First-principles data

At the r2SCAN+U level, Li4Mn3O7 [P-1] shows a V/N of 8.9 Å3/atom.

According to r²SCAN, O$_8$P$_2$ScSr [C2/m, no. 12] has a V/N of 13.9 Å3/atom.

According to r2SCAN+rVV10, Ba6RhP2I3 [C2/m] has a V/N of 38.8 Å3/atom.

At the r2SCAN+U+rVV10 level, titanium(II) bromide (TiBr$_2$) [P6$_3$mc, no. 186] shows a V/N of 27.3 Å3/atom.

At the r2SCAN+U+rVV10 level, RbK2TiBr6 [P1] shows a V/N of 35.8 Å3/atom.

According to r2SCAN+U+rVV10, Cl$_2$CoF$_2$Tl$_2$ [C2/m, no. 12] has a V/N of 21.2 Å3/atom.

At the r²SCAN level, AlNNa$_3$O$_9$P$_3$ [P2$_1$3, no. 198] shows a V/N of 11.8 Å3/atom. Experimentally, AlNNa3O9P3 (P213) has a volume of 11.73 Å³/atom (293 K, diffraction).

According to r²SCAN, As$_3$CaCo$_5$ [Cmcm, no. 63] has a V/N of 14.3 Å3/atom.

At the r²SCAN level, Ca$_3$Tl [Fm$\bar{3}$m, no. 225] shows a V/N of 32.6 Å3/atom.

At the r²SCAN level, Au$_9$Ca$_3$Ga$_2$ [Pnnm, no. 58] shows a V/N of 20.4 Å3/atom.

According to r2SCAN+U, Li$_4$Ni$_3$O$_8$Sn [C2/m, no. 12] has a V/N of 9.1 Å3/atom.

According to r2SCAN+U, I$_8$NaNpSn$_2$ [P2/m, no. 10] has a V/N of 43.2 Å3/atom.